DFT results

## Na3CoSn3S8 (R-3m)
DFT-r2SCAN results
magnetic moment: 0.0 μB/atom

## MnZnGeO4 (Pnma)
r2SCAN+U results
magnetic moment: 0.0 μB/atom

## Ca2TiVO6 (P21/c)
r2SCAN+U results
magnetic moment: 0.1 μB/atom

## WPbF5 (C2/c)
r2SCAN+U results
magnetic moment: 0.0 μB/atom

## GaRh2La5 (I4/mcm)
DFT-r2SCAN results
magnetic moment: 0.2 μB/atom

## NpYBa2O6 (C2/m)
r2SCAN+U results
magnetic moment: 0.0 μB/atom

## PdY2Ca (Cmcm)
DFT-r2SCAN results
magnetic moment: 0.3 μB/atom

## Mo2Sc5 (I4/mmm)
DFT-r2SCAN results
magnetic moment: 0.0 μB/atom

## In3AgY8 (P63mc)
DFT-r2SCAN results
magnetic moment: 0.0 μB/atom

## FeZr2P (P21/m)
DFT-r2SCAN results
magnetic moment: 0.0 μB/atom

## PtRh3Ca2As4 (P-4m2)
DFT-r2SCAN results
magnetic moment: 0.1 μB/atom

## quaternary Heusler CoFeMnGe
DFT-r2SCAN results
magnetic moment: 1.8 μB/atom
experiment: saturation moment per atom 1.02 μB (polycrystal, 5 K, saturation magnetisation)